Calculated properties

cubic FeI (F-43m) by r2SCAN+U+rVV10 -> heat of formation 0.14 eV/atom
monoclinic CrVGe2 (P21/c) by r2SCAN -> heat of formation -0.14 eV/atom
orthorhombic Sc3CuO5 (Pmn21) by r2SCAN -> heat of formation -3.23 eV/atom
Ag2Be2SnS5 (Cc) by r2SCAN+rVV10 -> heat of formation -0.62 eV/atom
triclinic ZrCu3O5 (P-1) by r2SCAN+U -> heat of formation -1.75 eV/atom
cubic Be4VTi (F-43m) by r2SCAN -> heat of formation -0.27 eV/atom
tetragonal Ru2TiO7 (P42/mnm) by r2SCAN+rVV10 -> heat of formation -1.73 eV/atom
tetragonal GaTa3BaN (P4/nmm) by r2SCAN -> heat of formation -0.45 eV/atom
orthorhombic AlCoBeO4 (Pnma) by r2SCAN+U -> heat of formation -2.54 eV/atom
cubic GaY3O6 (Ia-3), spin-unpolarized by r2SCAN+U -> heat of formation -3.40 eV/atom
Cr3Ga (Pm-3n) by r2SCAN -> heat of formation -0.01 eV/atom; vs observed: formation enthalpy = -47.2 kJ/mol (powder, 298 K, direct synthesis calorimetry)
SiB5C (Cm) by r2SCANh -> heat of formation -0.03 eV/atom